BaSiN2 (Cmce, no. 64) by HSE06 → calculated band gap 4.14 eV; vs experimental value: band gap 4.1 eV (powder, diffuse reflectance)
TiBi7Si8O28 (P1, no. 1) by r2SCAN → calculated band gap 1.05 eV
AlGaDy (P-6m2, no. 187) by r2SCAN (remark: 4f levels left out) → calculated band gap 0.00 eV
Fe2SiO4 (Pnma) by HSE06 → calculated band gap 3.13 eV
ScBa2O3F (Immm, no. 71) by HSE06 → calculated band gap 4.45 eV
NbAgRb2Te4 (Fddd, no. 70) by HSE06 → calculated band gap 1.82 eV
Mo2Nd3Li3O12 (Ia-3d, no. 230) by HSE06 (remark: 4f levels left out) → calculated band gap 3.92 eV
In2SeS5 (P1, no. 1) by r2SCAN+rVV10 → calculated band gap 1.87 eV
Fe4ScSi2 (Pnnm, no. 58) by r2SCAN → calculated band gap 0.00 eV
HfZr2O6 (Pnnm) by HSE06 → calculated band gap 5.35 eV
Sn7HfBa16S32 (P1, no. 1) by DD-r2SCANH with spin-orbit coupling → calculated band gap 3.74 eV
Zr7MgSrO16 (P1, no. 1) by r2SCAN0 → calculated band gap 6.57 eV
NaC2N3 (P21/c, no. 14) by an optimally tuned hybrid → calculated band gap 6.46 eV
Nb8Zn15HgN24 (P1, no. 1) by r2SCANh → calculated band gap 2.98 eV
InGeSe (R-3m, no. 166) by G0W0 with spin-orbit coupling → calculated band gap 0.78 eV
La7Ni3 (P63mc) by r2SCAN → calculated band gap 0.00 eV; vs experimental value: band gap 0 eV (hexagonal, a metal, no gap)
PbS2 (P42/nmc, no. 137) by HSE06+D3 → calculated band gap 0.57 eV
Sc2BaTe4 (Pnma, no. 62) by HSE06 → calculated band gap 1.04 eV
FeSi-type RhGe by HSE06 → calculated band gap 0.00 eV; vs experimental value: band gap 0 eV (metallic, no gap)
InAg2BSe4 (I-4, no. 82) by HSE06 → calculated band gap 1.51 eV
Mo2CrLiO8 (P-1, no. 2) by r2SCAN+U → calculated band gap 2.73 eV
Zn3MgS4 (P-43m, no. 215) by DD-r2SCANH with spin-orbit coupling → calculated band gap 4.29 eV; vs experimental value: Zn0.75Mg0.25S (alloy, P63mc): band gap 3.95 eV (film, 300 K, optical transmission)
K2ReF8 (Pnma) by HSE06 → calculated band gap 3.24 eV
monoclinic La2SiO5 by DD-r2SCANH with spin-orbit coupling → calculated band gap 7.45 eV; vs experimental value: optical gap 4.94 eV (undoped, indirect Tauc plot, diffuse reflectance)
SnAg2Se2S (Cmc21, no. 36) by HSE06+D3 → calculated band gap 0.91 eV
Ba2AsS3I (Pnma, no. 62) by HSE06 → calculated band gap 3.41 eV
Al7Ga8ScAg16Se32 (I-4, no. 82) by HSEsol → calculated band gap 1.86 eV
CuZn4Sn3P16O48 (P1) by HSE06 → calculated band gap 2.39 eV
Ti2Gd2O7 pyrochlore by HSE06 → calculated band gap 4.47 eV; vs experimental value: band gap 3.5 eV (cubic pyrochlore)
zircon-type ZrSiO4 by an optimally tuned hybrid with spin-orbit coupling → calculated band gap 7.62 eV; vs experimental value: band gap 6.5 eV (body-centred tetragonal, approximate)
USb2O6 (C2/m) by HSE06 → calculated band gap 2.63 eV
Ga2InN3 (Cmc21, no. 36) by DD-r2SCANH with spin-orbit coupling → calculated band gap 2.46 eV